{"formula": "Ag2S3", "sg": "Fdd2", "xc": "HSEsol", "formation energy [eV per atom]": -0.01}
{"formula": "BaSbSe2F", "sg": "P-1", "xc": "phonons at Γ and the response to a field (r2SCAN+rVV10)", "zero-frequency dielectric constant ε(0) given to AMSET": 11.0, "effective polar-mode energy Epo [meV]": 24}
{"formula": "Zr5Ni4Al", "sg": "P4/m", "case": "(111) surface, no spin", "xc": "r²SCAN", "surface energy γ [J/m^2]": 2.03}
{"formula": "double perovskite WMnCa2O6", "xc": "HSE", "maximum IR mode intensity calculated with HSE06 [km/mol per formula unit]": 1190, "ΣI_IR/V (all modes, HSE06) [km/mol per Å³]": 91.48, "HSE06 intensity of the strongest IR band as a share of the total IR intensity [%]": 11, "highest Γ-point phonon frequency without LO–TO splitting (HSE06) [cm-1]": 824}
{"formula": "tetragonal BiSr4AsO", "sg": "I4mm, tetragonal", "xc": "r²SCAN", "theoretical density [g/cm^3]": 5.16, "energy above the lowest-energy combination of other phases [meV atom⁻¹]": -3, "E_coh per atom [eV per atom]": 3.95}
{"formula": "tetragonal ordered Sn0.5Ge0.5O2", "sg": "I4_1md, tetragonal", "xc": "r²SCAN", "bulk modulus B0 [GPa]": 218}
{"formula": "hexagonal BaGe3O4", "sg": "P-62c, hexagonal", "xc": "HSE", "mean atomic volume [A^3/atom]": 17.0}
{"formula": "YRh3Si2", "sg": "Imma", "case": "(121) surface", "xc": "r²SCAN", "surface energy γ [J/m^2]": 1.99}
{"formula": "hexagonal Zn2Mg3Ba", "sg": "P6/mmm, hexagonal", "xc": "r²SCAN", "bulk modulus B0 [GPa]": 35}
{"formula": "γ-FeLiO2", "xc": "r2SCAN+U, with HSE06's ε∞", "ε(0)": 28.2}
{"formula": "monoclinic Al22Mg7O40", "sg": "Cm, monoclinic", "xc": "r2SCAN0", "mean atomic volume [A^3/atom]": 9.2}
{"formula": "two-layer pseudowollastonite (CaSiO3)", "xc": "r2SCAN0", "remark": "without LO-TO splitting", "highest phonon wavenumber at q = 0 (without LO–TO splitting) [cm-1]": 1207}
{"formula": "cubic InCoSc2", "sg": "Fm-3m, cubic", "xc": "r²SCAN", "bulk modulus B0 [GPa]": 85}
{"formula": "BaZn3Al2", "sg": "Cmcm", "case": "(001) surface", "xc": "r2SCAN+rVV10", "surface energy γ [J/m^2]": 0.95}
{"formula": "CaCd3Se4", "sg": "I-42m", "xc": "r2SCAN+rVV10", "κL along a at room temperature (BTE, r2SCAN) [W m-1 K-1]": 1.97, "b-axis κl at room temperature obtained by solving the BTE with the r²SCAN functional [W m-1 K-1]": 1.97, "r2SCAN BTE lattice thermal conductivity along c at room temperature [W m-1 K-1]": 1.88, "κ-weighted median phonon MFP (r2SCAN, BTE, 300 K) [nm]": 31.3, "isotope-pure κph at room temperature, averaged over directions (BTE, r2SCAN) [W m-1 K-1]": 1.95, "fractional four-phonon contribution to the inverse lifetime of heat-carrying phonons at room temperature from Boltzmann transport theory at the r2SCAN level [%]": 25.2}
{"formula": "Mg2Pd3Au", "sg": "Cmmm", "xc": "r²SCAN", "RMS Fermi velocity vF,rms [10⁵ m/s]": 9.48, "plasma frequency for light polarized along a [eV]": 5.68, "ωp (E ∥ b) [eV]": 5.27, "ωp,c [eV]": 6.87}
{"formula": "Sr2YTaO6", "sg": "Fm-3m", "observed": "Sr2YTaO6 (P21/c): volume = 14.04 Å³/atom (293 K, diffraction)", "xc": "r²SCAN", "mean atomic volume [A^3/atom]": 14.5}
{"formula": "cubic SnMn3C", "sg": "Pm-3m, cubic", "xc": "r²SCAN", "mean atomic volume [A^3/atom]": 13.7}
{"formula": "tetragonal SnCa2SiAs4", "sg": "I-4, tetragonal", "xc": "HSE", "calculated energy band gap [eV]": 1.56}
{"formula": "monoclinic SnCdAg2SeS3", "sg": "Cm, monoclinic", "xc": "HSE", "calculated energy band gap [eV]": 1.12}
{"formula": "monoclinic V2In2O7", "sg": "C2/m, monoclinic", "xc": "HSE06, on the structure from r2SCAN+U", "electronic contribution to the relative permittivity at the HSE06 level": 5.41}
{"formula": "cubic Hf4BN3", "sg": "Pm-3m, cubic", "xc": "r²SCAN", "RMS Fermi velocity vF,rms [10⁵ m/s]": 7.66, "plasma frequency for light polarized along a [eV]": 5.72, "ωp (E ∥ b) [eV]": 5.72, "ωp,c [eV]": 5.72}
{"formula": "monoclinic BiGa2AlB4O12", "sg": "C2, monoclinic", "xc": "r²SCAN", "formation energy [eV per atom]": -2.41}
{"formula": "cubic FeTlCs2F6", "sg": "Fm-3m, cubic", "xc": "r2SCAN+U", "theoretical density [g/cm^3]": 5.41, "energy above the lowest-energy combination of other phases [meV atom⁻¹]": -15}
{"formula": "monoclinic Ga2Ag2Te3Se", "sg": "C2, monoclinic", "xc": "HSEsol", "ion-clamped dielectric constant": 8.58, "lowest zone-center optical phonon frequency [cm-1]": 34, "highest zone-centre phonon wavenumber with the longitudinal-optical (LO) correction [cm-1]": 250}
{"formula": "rhombohedral InS", "sg": "R3m, rhombohedral", "observed": "InS (Pnnm): formation enthalpy = -133.9 kJ/mol (298 K)", "xc": "HSE06+D3", "formation energy [eV per atom]": -0.63}
{"formula": "tetragonal Ga2GeSe (112) surface", "sg": "I-42d, tetragonal", "xc": "r²SCAN", "surface energy γ [J/m^2]": 0.76}
{"formula": "MgIrO4", "sg": "P2/c", "case": "double counting: following, bands: r2scan, kelvin: 600, wavelength: 633", "xc": "r2SCAN+DMFT at 600 K with no U on the anions, paramagnetic, from the conductivity under 0.5 eV", "remark": "as a metal, which may be false", "DMFT plasma frequency from the optical conductivity below 0.5 eV [eV]": 3.11}
{"formula": "orthorhombic AlYN2", "sg": "Pmc2_1, orthorhombic", "xc": "r²SCAN", "net magnetic moment μ [μ_B/atom]": 0.00}
{"formula": "monoclinic GaInAg2O4", "sg": "C2/m, monoclinic", "case": "wavelength: 355, thickness: 2000, diameter: 80, bias: 5, gap: HSE06, bands: semilocal, hole mobility: 12", "xc": "a device simulation on DFT inputs", "remark": "with an input set by hand", "photodiode hole mobility μh [cm2/V·s]": 12.0}
{"formula": "Hf2ZrN4", "sg": "Cmcm", "xc": "r²SCAN", "theoretical density [g/cm^3]": 9.99, "energy above the lowest-energy combination of other phases [meV atom⁻¹]": 0, "E_coh per atom [eV per atom]": 7.22}
{"formula": "cubic CuPt6Mn", "sg": "Fm-3m, cubic", "xc": "r²SCAN", "mean atomic volume [A^3/atom]": 14.7}